Simulation summary

compound, symmetry, system, functional, remark, result, experiment
PtI2, P-1, "Au substituting for Pt, 1 in 12", DFT-HSE06, -, calculated E_LUMO − E_HOMO 0.529 eV; max. atomic spin moment ms 0.192 μB, -
fcc Co, -, -, WC, -, net spin moment 1.60 μB per atom, "saturation moment per atom 1.753 μB (fcc, 0 K)"
monoclinic TaNO, #12, "(001) surface plane, 6.4 Å thin film", DFT-PBE, -, conduction band minimum below the vacuum level 3.99 eV, -
delta1-MoN, -, -, DFT-PBE, -, V/N 10.2 A^3/atom, MoN (P63mc): volume 10.01 Å³/atom (diffraction)
tetragonal In4SnPb3, #121, -, MACE-MPA-0 (machine-learned potential), -, highest Gamma-point phonon wavenumber of the calculated cell 121.0 cm⁻¹, -
monoclinic Hf3TiS8, #10, "neutral Vac_S (site 1 of 4), 24-atom cell, chemical potentials of the pure elements", PBE+D3(BJ), doubtful, formation energy 3.60 eV, -
tetragonal Al8AsP3Sb4, #119, -, r2SCAN+D3(BJ), -, me* 0.24 m0, -
monoclinic Pb3Sn2S5, #12, "neutral Vac_Pb (site 2 of 2), 30-atom cell, chemical potentials of the pure elements", DFT-r2SCAN, doubtful, formation energy 1.02 eV, -
hexagonal ZrMoS4, #187, "Bi_Mo, substituted fraction x = 1/4", GFN1-xTB (tight binding), doubtful: it relaxed to a cell whose proportions differ from the given one's by over 8%, N(E) within ~0.4 eV of EF 0.449 states/eV per atom, -
calcite-type AlBO3, #167, "Si_B, substituted fraction x = 1/8", DFT-PBE, -, lattice parameter a 4.550 Å; cell parameter along the c axis 13.98 Å; avg. dopant–NN distance (3 neighbors) 1.654 Å; per-atom volume change ΔV/V0 2.491 %, -
fluorite-type CoSi2, -, "(110) surface plane, 7.5 Å thin film", DFT-PBEsol, -, E_surf 1.98 J m⁻², -
tetragonal LaRh2As2, #129, "(100) surface plane, 6.5 Å thin film", PET-OMat-S (machine-learned potential), -, E_surf 0.94 J m⁻², -
monoclinic BiSb3Te6, #8, "sheet, 1L", PBE+D3(BJ), -, conduction band minimum below the vacuum level 4.20 eV, -
orthorhombic Na2PbO2, #19, "(010) surface plane, 13.5 Å thin film", DFT-PBE, -, ionization potential 3.66 eV, -
α-TiNBr, #59, "S_Br, dopant: S, 12.5%", PBE+D3(BJ), -, lattice parameter a 3.320 Å; unit-cell edge length b 3.926 Å; cell parameter along the c axis 8.232 Å; avg. dopant–NN distance (2 neighbors) 2.418 Å; per-atom volume change ΔV/V0 -1.185 %, -
wolframite-type ScTaO4, -, "(001) surface plane, 10.3 Å thin film", DFT-PBE, -, calculated E_gap 3.30 eV, -
tetragonal SnSi2Ge3, #119, -, DFT-PBEsol, -, elastic stiffness constant C33 116.8 GPa; elastic stiffness constant C44 55.05 GPa, -
orthorhombic NbWS4, #51, "neutral S_W, 24-site supercell", rev-vdW-DF2, "doubtful: the average over energy may be far from the value at the Fermi level itself, and can even change the other way", N(E) within ~0.4 eV of EF 0.373 states/eV per atom, -
Hf2ZrSn3Se12, -, sheet, DFT-PBEsol, doubtful: it includes the strain energy of another functional's geometry, E_f -0.76 eV/atom, -
monoclinic SiGe2N4, #11, "(010) surface plane, 6.0 Å thin film", WC, -, ionization potential 6.13 eV, -
NaCl, -, "(110) surface plane, 14.1 Å thin film", PBE0@PBE, -, ionization potential 7.70 eV, NaCl (Fm-3m): ionisation energy 8.54 eV (photoelectric threshold)
zincospiroffite (Zn2Te3O8), -, -, SCAN, doubtful: it includes the strain energy of another functional's geometry, E_f -1.34 eV/atom, "formation enthalpy -1722 kJ/mol, or -1.373 eV/atom (powder, 298.15 K, acid-solution calorimetry in 5 N HCl)"
rhombohedral Hf2Zr2CN3, #160, "Se_N (next to 3 Hf and 3 Zr), substituted fraction x = 1/12", SCAN, -, N(E) within ~0.4 eV of EF 0.271 states/eV per atom, -
NaLiTa2O6, R3, "neutral Li-on-Na antisite, 40-atom cell", HSE06@PBE, -, calculated largest spacing between adjacent energy levels near the Fermi level 5.215 eV; calculated E_LUMO − E_HOMO 5.215 eV, -